First-principles data

Formula & Symmetry & System & Functional & Result & experiment \\
\hline
IrLa4Se2S & P2/m & - & HSE & density of states within about 0.4 eV of the Fermi level 0.454 states/eV per atom & - \\
Nb4Ta & I4/m & molybdenum-on-tantalum substitution (Mo_Ta), sublattice concentration 1/5 & SG4 & density of states within about 0.4 eV of the Fermi level 1.372 states/eV per atom & - \\
InCu2Se2S & Cc & - & HSE12 & density of states within about 0.4 eV of the Fermi level 0.361 states/eV per atom & - \\
Ga16Cd2Ag18Ca9 & C2/m & two widely spaced dopants & HSE & density of states within about 0.4 eV of the Fermi level 0.414 states/eV per atom & - \\
GaV4Ge & P4/mmm & silicon-on-germanium substitution (Si_Ge), sublattice concentration 1/4 & r2SCAN+SOC & density of states within about 0.4 eV of the Fermi level 0.721 states/eV per atom & - \\
CuCo2Hf3 & P4/mmm & iron-on-copper substitution (Fe_Cu), sublattice concentration 1/4 & r2SCAN+rVV10 & density of states within about 0.4 eV of the Fermi level 0.556 states/eV per atom; spin polarisation near the Fermi level 25.11 %; net spin moment of the cell 6.875 μB; largest spin moment on one atom 1.528 μB & - \\
Ir3VY2 & R-3m & - & GGA-PBEsol & density of states within about 0.4 eV of the Fermi level 0.604 states/eV per atom & - \\
Nb4N5 & I4/m & hafnium-on-niobium substitution (Hf_Nb), 25% Hf-doped & LDA (VWN) & density of states within about 0.4 eV of the Fermi level 0.231 states/eV per atom & - \\
CuAl2-type iron digermanide & - & - & GGA-PBEsol & density of states within about 0.4 eV of the Fermi level 0.561 states/eV per atom; spin polarisation near the Fermi level -31.56 %; largest spin moment on one atom 1.162 μB & ordered moment = 1.2 μB (tetragonal Al2Cu type, for Fe) \\
SrRuGe3 & I4mm & Os substituting for Ru, 1 in 5 & optB88-vdW & density of states within about 0.4 eV of the Fermi level 0.546 states/eV per atom & - \\
Ca2Cu3InGa4 & P-4m2 & Pb substituting for In, 1 in 4 & optPBE-vdW & density of states within about 0.4 eV of the Fermi level 0.383 states/eV per atom & - \\
Ag3SiTe4 & I-42m & Ga substituting for Si, 1 in 5 & GGA-PBEsol & density of states within about 0.4 eV of the Fermi level 0.481 states/eV per atom & - \\